Q: What does hybrid DFT (HSE06) give for TcEuO3 (Pnma, #62)?
A: The calculated smallest valence-to-conduction band separation at the same k-point is 1.21 eV, the mass density is 8.07 g/cc and the signed distance to the hull of all other phases (positive above) is 34 meV per atom.

Q: What does DFT (r2SCAN) give for V2Mg9O12 (C2/m, #12)?
A: The elastic shear modulus is 123 GPa and the elastic modulus (E) is 295 GPa.

Q: What does LAK give for Sr21Zn41Si3P40 (P3)?
A: The ΔHf is -0.81 eV/atom.

Task: estimate the DFT (r2SCAN) result for Ag2MgGeO4 (Pc).
Answer: ΔHf -1.49 eV/atom

Q: What does r²SCAN+rVV10 give for MoWSe2S2 (P3m1, #156)?
A: The calculated band-gap energy is 0.96 eV.
As measured, MoWSe2S2 (alloy, P63/mmc) has an optical gap of 1.74 eV (nanostructure, UV-Vis absorbance).

Q: What does r²SCAN+rVV10 give for TeO3 (P21/m)?
A: The calculated band-gap energy is 1.85 eV.
In the lab, TeO3 (R-3c) shows a band gap of 3.1 eV (reanalysis of a published diffuse reflectance spectrum).

Task: estimate the DFT (r2SCAN) result for ZnAl (P63/mmc).
Answer: elastic shear modulus 34 GPa and elastic modulus (E) 90 GPa

Task: estimate the DFT (r2SCAN) result for PtNi5Mg3(10-14) (R-3m, #166).
Answer: surface formation energy 1.84 J/m^2